In the lab, Na4SiO4 (P-1) shows a formation enthalpy of -2100 kJ/mol (298 K, Kubaschewski's thermochemical tables). r2SCAN predicts that triclinic Na4SiO4 (P-1) has a ΔEf of -2.29 eV per atom.
r²SCAN+rVV10 gives SbHPOCl3F6 (Pnma) a ΔEf of -1.93 eV per atom.
r²SCAN+rVV10 predicts that monoclinic RaBi2Mo4O16 (C2/c) has a ΔEf of -2.17 eV per atom.
r2SCAN gives hexagonal FeGa6Si2 (P-62m) a ΔEf of 0.17 eV per atom.
r2SCAN predicts that orthorhombic TiNiH3 (Cmcm) has a ΔEf of -0.35 eV per atom.
HSE06 predicts that CaIrO3 (Cmcm) has a ΔEf of -1.73 eV per atom.
r2SCAN gives cubic PdAsS (P213) a ΔEf of -0.41 eV per atom.
r2SCAN gives tetragonal CoNiPt2 (P4/mmm) a ΔEf of -0.13 eV per atom.
r2SCAN predicts that trigonal NiCuAl (P-3m1) has a ΔEf of -0.38 eV per atom.
r2SCAN gives Sc2CuSi2 (C2/m) a ΔEf of -0.74 eV per atom.
r²SCAN+U predicts that Pb3Fe2F12 (P-1) has a ΔEf of -2.62 eV per atom.
HSE06 gives BaSnS2 (P21/c) a ΔEf of -1.42 eV per atom.
r2SCAN gives cubic NiMn2S4 (Fd-3m) a ΔEf of -0.82 eV per atom.
r²SCAN+rVV10 gives trigonal Li2SnCl6 (P-31m) a ΔEf of -1.59 eV per atom.
r2SCAN predicts that orthorhombic Zr3RhO (Cmcm) has a ΔEf of -1.55 eV per atom.
r2SCAN gives orthorhombic Mn5FeCo6 (Cmmm) a ΔEf of -0.12 eV per atom.
r2SCAN gives rhombohedral Ba2Sr(PO4)2 (R-3m) a ΔEf of -3.15 eV per atom.
HSEsol gives rhombohedral ZnAlAsS (R3m) a ΔEf of -0.79 eV per atom.
r2SCAN predicts that tetragonal ErCoIn5 (P4/mmm) has a ΔEf of -0.29 eV per atom.
r2SCAN predicts that trigonal FeRh5Al6 (P-3m1) has a ΔEf of -1.01 eV per atom.
r2SCAN gives monoclinic SrReO4 (P21/c) a ΔEf of -2.35 eV per atom.
r²SCAN+U predicts that Sr2CeTaO6 (C2/m) has a ΔEf of -3.47 eV per atom.
r2SCAN gives orthorhombic Y3MnO7 (Amm2) a ΔEf of -3.17 eV per atom.
r2SCAN gives rhombohedral Ti2Nb2C3 (R-3m) a ΔEf of -0.83 eV per atom.